DFT results

MnNi10Sn in C2/m was studied in r2SCAN, where its average volume per atom equals 11.5 Å³/atom.

Within PET-MAD-S 1.6+D3(BJ) (machine-learned potential), silicon dioxide in I-42d ([110] axis strained uniaxially by +2%) is found to have an average volume per atom of 14.8 Å³/atom. As measured, unstrained SiO2 (P3221) has a volume of 13.03 Å³/atom (diffraction).

Within PBEsol, BeCu2SnTe4 in I-42m is found to have an average volume per atom of 26.3 Å³/atom.

Within GFN1-xTB (tight binding), B1 aluminium phosphide is found to have an average volume per atom of 17.3 Å³/atom.

cinnabar (HgS) in P3221 (+0.8% biaxial strain in the (11-20) plane) was studied in rVV10, where its average volume per atom equals 25.3 Å³/atom. Measurements on unstrained HgS (P3221) find a volume of 23.55 Å³/atom (diffraction).

MgNbNiRu in F-43m was studied in LAK, where its average volume per atom equals 15.1 Å³/atom.

Within LC-ωPBE+SOC, In4S5Te in C2/m is found to have an average volume per atom of 23.4 Å³/atom.

Nb3O8W in Pm-3m ([111] axis strained uniaxially by +0.8%) was studied in r²SCAN-L, where its average volume per atom equals 10.2 Å³/atom.

Within r²SCAN+D3(BJ), Ac3Cs2KTe6 in C2/m is found to have an average volume per atom of 44.4 Å³/atom.

Within r2SCAN, InBi in P4/nmm (+1.6% biaxial strain in the (001) plane) (remark: doubtful: it relaxed to a cell whose proportions differ from the given one's by over 8%) is found to have an average volume per atom of 31.7 Å³/atom. In experiments on unstrained InBi (P4/nmm), the volume is 29.88 Å³/atom (diffraction).

Ca2Cu4SeTe3 in Cm (at p = 1.5 GPa) was studied in SevenNet-l3i5 (machine-learned potential), where its average volume per atom equals 22.6 Å³/atom.

Within SevenNet-l3i5 (machine-learned potential), InN4ScY2 in Cmmm ([010] axis strained uniaxially by -1%) is found to have an average volume per atom of 13.7 Å³/atom.

Within LDA, AgZnVO4 in I-4 (-0.8% biaxial strain in the (100) plane) is found to have an average volume per atom of 14.3 Å³/atom.

AlB3Sb4 in Pm was studied in r²SCAN+D3(BJ), where its average volume per atom equals 20.5 Å³/atom.

Y2C electride in R-3m was studied in LDA, where its average volume per atom equals 21.5 Å³/atom. When Y2C (R-3m) is measured, the volume is 22.71 Å³/atom (diffraction).

Within AM05, GaRhSr in P4/nmm (under biaxial strain of +1.5% in the (001) plane) is found to have an average volume per atom of 23.8 Å³/atom.

Within r2SCAN, B2 ZrRu in Pm-3m is found to have an average volume per atom of 17.3 Å³/atom. As measured, it has a volume of 17.21 Å³/atom (diffraction).

InAl4P5 in I-4 was studied in r2SCAN, where its average volume per atom equals 21.4 Å³/atom.

Al2As3In6N5 in Cm was studied in r2SCAN, where its average volume per atom equals 18.0 Å³/atom.

Within SevenNet-0 (machine-learned potential), IrO4Pd in Cmmm (under biaxial strain of +0.75% in the (001) plane) is found to have an average volume per atom of 11.3 Å³/atom.

Cu2S2SnTe2Zn in Fmm2 (at p = 8 GPa) was studied in LDA, where its average volume per atom equals 20.9 Å³/atom.

MgS4Te2Zn5 in Cm was studied in r²SCAN+rVV10, where its average volume per atom equals 22.6 Å³/atom.

Within r2SCAN, MgO2Zn in I41/amd is found to have an average volume per atom of 9.5 Å³/atom.

Within PBEsol, Y3AuZn2 in P-3m1 is found to have an average volume per atom of 22.0 Å³/atom.

Within PBEsol, Mg3Hf4Zr2 in P-1 (at 1 GPa) is found to have an average volume per atom of 21.9 Å³/atom.

Rb2LiIrO6 in Fm-3m was studied in vdW-DF-cx, where its average volume per atom equals 13.7 Å³/atom.

As8GeSe8Sn7 in P2 (at p = 4 GPa) was studied in r²SCAN+D3(BJ), where its average volume per atom equals 25.5 Å³/atom.

Within rigid-ion Morse (force field), Sr2Sn3O8 in C2/m is found to have an average volume per atom of 15.2 Å³/atom.

Within HSE06, TaZnRhAl in F-43m is found to have an average volume per atom of 15.0 Å³/atom.

Within r2SCAN, Ag4La3LuO4 in I4mm is found to have an average volume per atom of 20.3 Å³/atom.

HfSn2Te8Zr in I-4m2 was studied in r²SCAN+SOC, where its average volume per atom equals 35.2 Å³/atom.

Within PBEsol, HgSc2Se4 in P-42m is found to have an average volume per atom of 28.3 Å³/atom.